Ba2GdInSe5 (Cmc21): theory against experiment

Band gap. Calculations give 1.13 eV with PBE, 2.38 eV with B3LYP, 1.10 eV with BLYP, 0.99 eV with LDA, 0.96 eV with vdW-DF3-opt2, 0.82 eV with vdW-DF2, 1.53 eV with r2SCAN, 2.75 eV with PBE0, 1.26 eV with revPBE, 1.29 eV with RPBE, 1.03 eV with PBEsol, 2.94 eV with r²SCAN0, on the r²SCAN+rVV10 structure, 6.63 eV with LC-ωPBE, on the r²SCAN+rVV10 structure and 2.04 eV with HSE06. In the lab it is 2.24 eV (diffuse reflectance).

Volume. Calculations give 30.97 Å³/atom with PBE, 28.53 Å³/atom with HSE06+D3, 30.62 Å³/atom with r2SCAN, 32.67 Å³/atom with RPBE, 30.91 Å³/atom with rVV10, 29.31 Å³/atom with HSEsol, 29.38 Å³/atom with PBE+D3, 31.03 Å³/atom with PBE+U, 30.56 Å³/atom with PBE0, 27.99 Å³/atom with LDA, 30.6 Å³/atom with HSE06, 29.93 Å³/atom with r²SCAN+D3, 29.03 Å³/atom with PBEsol and 30.57 Å³/atom with r²SCANh. Measurements give 29.57 Å³/atom (153 K, diffraction).